When Cu (Fm-3m) is measured, the volume is 11.49 Å³/atom (180 K, diffraction). We ran SevenNet-0 (machine-learned potential) on hcp Cu (space group P63/mmc) and found that its volume per atom is 12 Å3/atom.

We ran vdW-DF-C09 on RhCo (space group No. 166) and found that its magnetic moment per atom is 1.1 μB per atom.

When the A-La₂O₃(001) surface (6.0 Å thick) is calculated with PBEsol, the specific surface energy is 0.8 J/m².

We ran MACE-MPA-0 (machine-learned potential) on Na₂Ga₂SiGe₃O₁₂ (space group No. 1) and found that its volume per atom is 12 Å3/atom.

Experimentally, Fe (phase not stated) has a mean surface energy of 1.915 J/m² (at high temperature, zero creep). When the Fe(111) surface (space group No. 225) (21.6 Å thick) is calculated with PBEsol (remark: doubtful), the specific surface energy is 3.2 J/m².

We ran r2SCAN on ZrAg (space group No. 166) and found that its a-axis length is 3.003 angstrom and its unit cell dimension c is 15.37 angstrom.

We ran PBE on Sb substituting for Pb in galena (PbS) (space group Fm-3m) (1 in 16) (remark: doubtful) and found that its substitution energy is 1.0 eV.

When a 2D slab of 1T-SnSSe (layer count 1) is calculated with PBEsol+D3, the cleavage energy is 0.4 J/m².

When a 2D slab of HfVS₄ (space group No. 10) (layer count 1) is calculated with PBE+D3(BJ), the workfunction is 5.8 eV.

We ran PBEsol on the Mo(110) surface (6.7 Å thick) and found that its DOS within ~0.2 eV of E_F is 1.020 states/eV per atom.

We ran SevenNet-0 (machine-learned potential) on MgZnGeO₄ (space group No. 74) and found that its incompressibility is 164 GPa.

We ran r2SCAN on SrCa₅Nb₂O₈ (space group No. 139) (remark: doubtful) and found that its DOS within ~0.4 eV of E_F is 0.422 states/eV per atom.

We ran PBE+D3(BJ) on the MgZnO₂(112̄0) surface (space group No. 156) (9.9 Å thick) (remark: doubtful: it includes the strain energy of another functional's geometry) and found that its specific surface energy is 1.4 J/m².

We ran PBEsol on a neutral Sbᵢ center in In₄GaSb₅ (space group No. 160) (30-atom cell, chemical potentials of the pure elements) and found that its defect formation enthalpy ΔH_f is 1.8 eV.

In the lab, bulk SnS (orthorhombic (GeS-type, Pnma)) shows a band gap of 1.16 eV (single crystal, 20 K, x-polarised optical absorption). We ran PBEsol on the SnS(010) surface (space group No. 62) (4.0 Å thick) and found that its calculated electronic band gap is 1.2 eV.

Experiment gives PtSi (Pnma) a formation enthalpy of -120 kJ/mol (298.15 K). When orthorhombic PtSi is calculated with LDA (remark: doubtful: it includes the strain energy of another functional's geometry), the E_f is -0.7 eV/atom.